intermetallic NiCu₆ in P-1, no. 2
functional: hybrid DFT (HSE06)
cell volume per atom: 11.7 Å^3/atom

Tl2Cu2GeTe4 in Fmm2
functional: MACE-MPA-0 (machine-learned potential)
VRH shear modulus G: 9.57 GPa
Young's modulus E in the Hill approximation: 25.54 GPa
Poisson's ratio (Voigt–Reuss–Hill average): 0.335
longitudinal acoustic velocity (polycrystalline average): 2.346 km s⁻¹
vt (polycrystal): 1.170 km s⁻¹
Debye temperature (elastic): 126.4 K

gallium aluminum nitride GaAl₄N₅ in Immm, no. 71, (001) slab, 14.4 Å film
functional: hybrid DFT (HSE06)
ionisation energy: 5.24 eV

epsilon-Ti₂N in P4₂/mnm, no. 136
functional: PET-OMAD-S (machine-learned potential)
cell volume per atom: 12.0 Å^3/atom
experiment: volume = 12.37 Å³/atom (diffraction)

barium yttrium oxide Ba₃Y₂O₆ in I4/mmm, no. 139, (101) slab, 8.5 Å film
functional: DFT (LDA)
CBM depth below vacuum: 1.01 eV

zirconium niobium nitride ZrNbN in P4/nmm, no. 129, (101) slab, 9.1 Å film
functional: DFT (r2SCAN)
⟨dNN⟩: 2.163 angstrom
film thickness (nucleus to nucleus): 7.988 angstrom
shortest nearest-neighbor distance: 2.077 angstrom

SrSiAs₂ in I-42d, no. 122, (110) slab, 10.1 Å film
functional: N12-SX
ionisation energy: 4.40 eV

Nb4Rh5As5 in I-4, Sb substituting for As (8-fold site), 1 in 15
functional: DFT (r2SCAN)
lattice parameter a: 9.358 angstrom
lattice parameter c: 5.950 angstrom
⟨dNN⟩ (dopant site, 8-fold coordination): 2.836 angstrom
volumetric strain based on volume per atom: 0.847 %

intermetallic TaWMo in Fmm2, no. 42, (100) slab, 4.8 Å film
functional: DFT-PBEsol
work function φ: 4.09 eV

rubidium nickel oxide Rb₃NiO₂, (100)-oriented slab, about 9 Å thick
functional: DFT (r2SCAN)
calculated band gap Eg: 0.00 eV

Ba3In2O4S2 in I4/mmm, (101) surface, 8.4 Å film
functional: hybrid DFT (HSE06)
calculated smallest valence-to-conduction band gap at the same k-point: 1.618 eV

titanium antimonide Ti₅Sb in Cmmm, no. 65, (010) slab, 19.5 Å film
functional: DFT-PBEsol
work function φ: 4.52 eV

lanthanum iridium zinc germanide La₂Ir₄ZnGe₃ in P-4m2, no. 115, point defect V_{Ir}⁰ (site 1 of 3), 30-atom cell, from the pure elements
functional: vdW-DF-C09
remark: doubtful: it includes the strain energy of another functional's geometry
formation energy E_f: 1.49 eV

intermetallic Ir₄Ni in R-3m, no. 166
functional: PET-OMat-S (machine-learned potential)
cell volume per atom: 13.9 Å^3/atom

sodium niobium sulfide NaNbS₆ in Cc, no. 9
functional: DFT (r2SCAN)
calculated maximum gap around the Fermi energy: 1.873 eV
calculated highest occupied to lowest unoccupied eigenvalue gap: 1.873 eV

intermetallic MoCuAl₄ in P4/mmm, no. 123
functional: WC
DOS within ~0.4 eV of EF: 0.513 states/eV per atom